DFT results

GGA-PBEsol gives RbKAu2 (Fm-3m) (at 4 GPa) a V/N of 26.5 Å³/atom.
SevenNet-0 (machine-learned potential) gives MnCoNi6 (P4/mmm) a K<sub>0</sub> of 184 GPa.
r²SCAN predicts that monoclinic MgFe<sub>3</sub>O<sub>2</sub>F<sub>6</sub> (P2<sub>1</sub>/c, No. 14) has a magnetization M of 0.00 μB/atom.
GGA-PBEsol predicts that IrSi (P213) (+1% uniaxial strain along [001]) has a V/N of 13.3 Å³/atom. In the lab, unstrained IrSi (Pnma) shows a volume of 13.99 Å³/atom (diffraction).
GGA-PBEsol predicts that NaAgHgTe2 (P-4m2) has a V/N of 29.5 Å³/atom.
PET-OMAD-S (machine-learned potential) gives hcp elemental silver a V/N of 16.6 Å³/atom. Measurements on it find a volume of 17.81 Å³/atom (diffraction).
PBE+D3(BJ) predicts that Ga4SeS3 (P3m1) has a theoretical direct gap E<sub>g</sub>,dir of 1.376 eV.
GGA-PBEsol gives TaNb3O8 (Cmmm) (+1% uniaxial strain along [001]) a longest Nb bond length in the first coordination shell of 2.082 angstrom and a mean transverse strain ε<sub>trans</sub> of -0.332 %.